Computed values

r2SCAN run on Mg6RuGa2 (space group P-62m) finished: Ga quadrupolar coupling constant CQ (absolute value) = 29.8 MHz, Ga NQR frequency ν_NQR (highest line) = 14.9 MHz
r2SCAN run on Co3Pt (space group Cmmm) finished: interband ε2 at 0.5 eV = 100, interband ε2 at 0.75 eV = 50, interband ε2 at 1 eV = 37, interband ε2 at 1.25 eV = 33, interband ε2 at 1.5 eV = 26, interband ε2 at 2 eV = 22
r²SCAN+U run on ZnMn2(PO4)2 (space group C2/c) finished: mh* along c = 3.2 m_0, mh* (⊥ bc plane) = 28 m_0, hole effective mass along the b axis = 36 m_0
HSE06 run on ferric vanadate (space group Imma) finished: max. abs. magnetic moment per Fe atom (within atomic spheres) = 4.04 μB; vs experiment: FeVO4 (P-1): ordered moment = 4.51 μB (for Fe, the largest of three sites, along the ellipse's major axis, at 2 K, by neutron diffraction)
r²SCAN+U run on cupric fluoride (space group C2/m) finished: net spin moment = 0.00 μB per atom
r2SCAN run on calcium peroxide (space group Immm) finished: bulk elastic modulus = 102 GPa
r²SCAN+rVV10 run on C14H8Cu2N14 (space group P2_1/c) finished: hole effective mass along the b axis = 2.6 m_0, hole effective mass along [100] = 6.7 m_0
r2SCAN run on La3WN5 (space group I4/mcm) finished: rate of change of the band gap with pressure = -18.8 meV/GPa, calculated hydrostatic deformation potential of the gap (dE_g/dlnV) = 2.38 eV, calculated derivative of the smallest direct gap with respect to ln V = 2.52 eV, bulk modulus under hydrostatic loading = 127 GPa
r²SCAN+SOC run on Ca3Be6(B3O10)(BO3)2F (space group P6_3/m) finished: spin splitting ΔEVB = 0.00 meV, valence-band spin-splitting strength αv = 0.00 eV Å, magnitude of the conduction-band spin splitting = 0.00 meV, k-linear conduction-band spin-splitting coefficient = 0.00 eV Å
r2SCAN run on CrRhPt4 (space group Fddd) finished: DOS at EF with SOC = 1.30 per eV per atom, atomization energy per atom with SOC = 5.09 eV/atom
r2SCAN run on CoRuS4 (space group P2_1/c) finished: mean Bader charge on cobalt atoms = 0.74 e, mean Bader charge on ruthenium atoms = 0.68 e, mean Bader charge on sulfur atoms = -0.35 e
r2SCAN run on YRh2Pt (space group R-3m) finished: DOS at EF with SOC = 0.47 per eV per atom, atomization energy per atom with SOC = 5.70 eV/atom
r2SCAN run on FrSeO2F (space group P2_1/m) finished: r2SCAN-calculated gap in the absence of spin-orbit effects = 4.02 eV
r²SCAN+rVV10 run on K3Sc3UTe8 (space group R-3m) finished: formation energy = -1.37 eV/atom
r²SCAN+rVV10 run on CsPuHBr6 (space group P1) finished: effective mass of electrons along the crystallographic c axis = 9.2 m_0
r2SCAN run on SmCo4B (space group P6/mmm) finished: minimum Co–B interatomic distance = 2.06 Å, nearest-neighbour spacing d(Co–Co) = 2.43 Å, minimum Sm–Co interatomic distance = 2.92 Å
r²SCAN+rVV10 run on La3SiN (space group Pnma) finished: V/N = 24.9 Å³ per atom
r2SCAN run on IrPt5 (space group C2/m) finished: interband ε2 at 3 eV = 12, interband ε2 at 5 eV = 4.4
r²SCAN+rVV10 run on LaCeI4 (space group P2/m) finished: magnitude of the Ce spin magnetic moment with spin-orbit coupling = 1.30 μB
r2SCAN run on Hf2MnSi2 (space group P4/mbm) finished: interband ε2 at 3 eV = 13, interband ε2 at 5 eV = 9.8
r²SCAN+rVV10 run on KBiHgBr6 (space group P312) finished: V/N = 35.3 Å³ per atom
r2SCAN run on CsSeF6 (space group R-3m) finished: formation energy = -2.09 eV/atom
r²SCAN+U run on BaLaFe2O6 (space group P4/mmm) finished: Ba 5d contribution to N(EF) in states per eV per Ba atom = 0.001, La 5d contribution to N(EF) in states per eV per La atom = 0.001, La 4f contribution to N(EF) in states per eV per La atom = 0.002, Fe 3d contribution to N(EF) in states per eV per Fe atom = 0.12, O 2p contribution to N(EF) in states per eV per O atom = 0.12
r2SCAN run on CoNi8 (space group I4/mmm) finished: per-atom electron population of the occupied Co(3d) states = 7.7, band center ε_3d − EF of occupied Co states = -3.20 eV, per-atom electron population of the occupied Ni(3d) states = 8.8, band center ε_3d − EF of occupied Ni states = -2.44 eV